According to WC, MnFeSi4 (P4/mmm) (remark: doubtful: it includes the strain energy of another functional's geometry) has a ΔEf of -0.4 eV per atom. At the BEEF-vdW level, Hf2NaN3 (P-3m1, no. 164) shows an average volume per atom of 13 Å^3/atom. At the rMS-RPBEl level, Al3Y2 (Cmcm, no. 63) shows an electronic density of states near the Fermi level (within about 0.2 eV) of 0.747 states/eV per atom. According to HSE06, TaSrNO2 (Ima2, no. 46) ((001)-plane biaxial strain: -4.5%) has a theoretical minimum vertical band gap of 1.764 eV, an E(ε) − E(0) of 72.73 meV/atom and an average of the two in-plane principal stresses (tension taken as positive) of -17.10 GPa. Experiment gives unstrained TaSrNO2 (tetragonal perovskite, I4/mcm) a band gap of 2.1 eV (powder, diffuse reflectance). At the r2SCAN level, GaIn3Ag4Ba2 (P-4m2, no. 115) shows an average volume per atom of 26 Å^3/atom. At the SevenNet-0 (machine-learned potential) level, Al2Cu4Ir (R-3m, no. 166) shows an average volume per atom of 13 Å^3/atom. According to MACE-MPA-0 (machine-learned potential), AlZnCo2Rh2Ti2 (Imma, no. 74) has a Hill shear modulus of 74.38 GPa, an E_Hill of 198.4 GPa, a highest zone-center phonon frequency of the computed cell of 349.2 cm-1, an energy relative to the P-4m2 ordering of -23.11 meV/atom, a νH of 0.334 and a longitudinal sound velocity vl (polycrystalline) of 6.119 km/s. At the PBEsol level, In2ZnS2TeSe (P1, no. 1) shows a strong optical absorption onset E_onset at 10 μm⁻¹ of 2.119 eV, a 589 nm reflectivity of 31.46 %, a refractive index at a wavelength of 589 nm of 3.491, an extinction coefficient κ (λ = 589 nm) of 0.452, a refractive index at a wavelength of 193 nm of 1.766 and an extinction coefficient κ (λ = 193 nm) of 2.111. At the PBEsol level, ZnCoIrTa (F-43m, no. 216) shows a crystallographic density Dx of 14.96 g cm⁻³, a mean NN distance of 2.618 angstrom, a lattice parameter a of 6.045 angstrom and a mean distance d_avg of the 8 nearest atoms from the Ir site of 2.618 angstrom. According to PET-OMat-S (machine-learned potential), Cd2Mg2SSe2Te (Amm2, no. 38) (remark: without LO-TO splitting) has a top zone-centre optical mode of 302 cm-1. At the r2SCAN level, Ti2WCr3C6 (C2/m, no. 12) ([010] axis strained uniaxially by -4.5%) shows an average volume per atom of 9 Å^3/atom. At the PET-MAD-S 1.6 (machine-learned potential) level, Ru4Nb4CN3 (P-1, no. 2) shows a ΔEf of -0.6 eV per atom.